When a (110)-oriented film of La-Pd-Zn compound La3PdZn (film thickness ~10 Å, plane indexed on the ordered lattice, Y replacing the outermost La atoms) is calculated with PBEsol, the density of states N(E) averaged over approximately EF ± 0.2 eV is 0.956 states/eV per atom. When LaCoGeN (P4/nmm) is calculated with HSE06 (remark: doubtful: it includes the strain energy of another functional's geometry), the formation energy is -0.7 eV atom⁻¹. When an orthorhombic antiperovskite Sr3SiO(0 0 1) slab (10.6 Å thick film) is calculated with HSE12s, the calculated band gap is 0.3 eV. Experiment gives bulk Sr3SiO (Pnma) a band gap of 0.84 eV (powder, diffuse reflectance). We ran PET-OMat-S (machine-learned potential) on Sn3Si3C4Ge2 (Cm) and found that its mean atomic volume is 17 Å3/atom. When molybdenum replacing tin (Mo_{Sn}) in perovskite barium tin oxide (substituted fraction x = 1/7) is calculated with r2SCAN+rVV10, the total magnetic moment per cell is 1.926 μB. We ran HSE06 on Ga2PAs (Pmc21) and found that its conduction-band effective mass is 0.17 m_0. We ran r2SCAN-L on zirconium replacing niobium (Zr_{Nb}) in Ba4CaNb3O12 (barium calcium niobium oxide) (Im-3m) (substituted fraction x = 1/6) and found that its density of states N(E) averaged over approximately EF ± 0.4 eV is 0.191 states/eV per atom. When an Ag4SbSe4(1 1 0) slab (C2/m) (7.4 Å thick film) is calculated with r2SCAN (remark: doubtful: it includes the strain energy of another functional's geometry), the surface energy γ is 0.3 J/m². When the (1 0 0) facet of NbNi2Si2 (niobium nickel silicide) (I4/mmm) (5.4 Å thick film) is calculated with PBEsol, the density of states N(E) averaged over approximately EF ± 0.2 eV is 0.760 states/eV per atom. When Pb4S3Te (Fmmm) is calculated with HSE06, the ρ_calc is 7.660 g cm⁻³, the average nearest-neighbor distance is 3.002 angstrom, the lattice constant a is 8.617 angstrom, the cell length b is 12.21 angstrom, the lattice parameter c is 17.35 angstrom and the average distance from S to its 6 nearest neighbors is 3.030 angstrom. When Au substituting for Ag (11-fold site) in YAg6Al4 (P-6m2) (1 in 18) is calculated with rev-vdW-DF2, the density of states N(E) averaged over approximately EF ± 0.4 eV is 0.339 states/eV per atom. We ran PBEsol on palladium replacing nickel (Pd_{Ni}) (next to 8 Fe and 4 Ni) in Fe-Pt-Ni compound Fe3PtNi3 (I4mm) (substituted fraction x = 1/15) and found that its lattice constant a is 2.567 angstrom, its lattice parameter c is 24.88 angstrom, its ⟨dNN⟩ (dopant site, 12-fold coordination) is 2.570 angstrom and its change in cell volume per atom is 1.210 %.